Calculated properties

- Zr3TaC4 (#221): PET-OMat-S (machine-learned potential) formation energy -0.86 eV per atom
- PtCu (P4/mmm), at 3 GPa: DFT-PBEsol density of states within about 0.2 eV of the Fermi level 0.890 states/eV per atom, mean Fermi velocity 4.015 10⁵ m/s
- Ga2Al2AsP3 (#42), +1% [010] uniaxial strain: rSCAN (remark: doubtful) electron effective mass 0.19 electron masses
- Cd2MoC2 (#44): MACE-MPA-0 (machine-learned potential) (remark: without LO-TO splitting) highest zone-center phonon 546 cm⁻¹
- Co2CuAl (#123): PET-OMat-S (machine-learned potential) bulk modulus 166 GPa
- CdZn2Sb2 (#164): DFT-PBE resistivity times mean free path, ρλ (along c) 27.01 10⁻¹⁶ Ω m²
- Mn3S2Se (#119), FM ordering: DFT-PBE volume 23.5 Å³ per atom
- Ce2SnO6 (#164): DFT-PBEsol (remark: doubtful) electron effective mass 2.33 electron masses
- Al2AsSb (#160): DFT (LDA) volume 25.3 Å³ per atom
- IrAsI, sheet, +3% biaxial strain in its plane: DFT (LDA) mean distance to the nearest neighbour 2.550 Å, height between the outermost atoms 2.642 Å, shortest distance from As to its first shell of neighbours 2.439 Å, longest distance from As to its first shell of neighbours 2.439 Å
- Al3InP4 (#38), +2.25% [100] uniaxial strain: DFT-PBE lowest optical phonon at the zone centre (negative if imaginary) 69.26 cm⁻¹, mean electronic relative permittivity 8.824
- CePd2Si2 (I4/mmm): DFT-PBEsol magnetic moment 0.06 μB per atom
- GaZrTaO6 (P42nm), at 7.5 GPa: DFT-PBE calculated band gap 2.52 eV
- Zr4CdAlC2 (#187): DFT-PBE volume 17.9 Å³ per atom
- yttrium indium oxide (YInO3) (#155): DFT-PBEsol bulk modulus 157 GPa
- InGa4AlP6 (#8), (100) plane strained biaxially by +0.5%: DFT-PBEsol lattice constant a 20.16 Å, lattice constant b 3.904 Å, lattice constant c 6.435 Å, density 3.976 g/cm³, mean distance to the nearest neighbour 2.370 Å, shortest distance from Ga to its first shell of neighbours 2.330 Å
- Hf2GeSiO8 (C2): DFT-PBEsol formation energy -2.82 eV per atom
- PtNiGeSi (#99), (010) plane strained biaxially by +1.5%: DFT-PBE density of states within about 0.2 eV of the Fermi level 0.303 states/eV per atom, energy relative to the unstrained cell 2.501 meV/atom, mean in-plane stress, positive in tension 2.048 GPa
- GaAl5N6 (P31m), -2% biaxial strain in the (11-20) plane: DFT-PBE static dielectric constant 8.8
- YSc (#187), (0001) plane strained biaxially by +1.2%: DFT-PBE volume 29.2 Å³ per atom
- CrFeCoSi (#216), at a pressure of 5 GPa: DFT-PBE magnetic moment 0.67 μB per atom; vs observed: CrFeCoSi (alloy, Fm-3m) at ambient pressure: saturation moment per atom = 0.705 μB (saturation magnetization)
- Pb3Sn3WO12 (R3): CHGNet 0.3.0 (machine-learned potential) lowest optical phonon at the zone centre (negative if imaginary) 38.87 cm⁻¹
- face-centered cubic titanium, at a pressure of 2 GPa: PET-MAD-S 1.6 (machine-learned potential) enthalpy relative to the P6/mmm structure 92.34 meV/atom
- manganese selenide (MnSe) (#194): PET-OMat-S (machine-learned potential) volume 19.1 Å³ per atom; vs observed: MnSe (P63mc): volume = 24.70 Å³/atom (diffraction)
- MgCdZnO3 (#156), -0.75% [1-100] uniaxial strain: PBE0 calculated smallest direct gap 3.213 eV
- Tl4TiSnF12 (#164): DFT (LDA) lattice constant a 5.824 Å, lattice constant c 9.245 Å, density 7.413 g/cm³, mean distance to the nearest neighbour 2.106 Å
- orthorhombic zinc germanium nitride: PET-MAD-S 1.6 (machine-learned potential) volume 11.3 Å³ per atom; vs observed: volume = 11.40 Å³/atom (diffraction)
- B12PbSn (#123): PW91 calculated smallest direct gap 0.807 eV
- Ni3SeO6 (R3): HSEsol (remark: not the ground state) largest spin moment on one atom 1.692 μB
- La2TiInO6 (P4/mmm): vdW-DF-cx density of states at the Fermi level 0.527 states/eV per atom
- TiPtSi2 (P21/m): DFT-r2SCAN calculated band gap 0.00 eV
- HfO2 (P42/nmc), at 2 GPa: DFT-HSE06 calculated band gap 6.19 eV; vs observed: HfO2 (phase not stated) at ambient pressure: band gap = 6.0 eV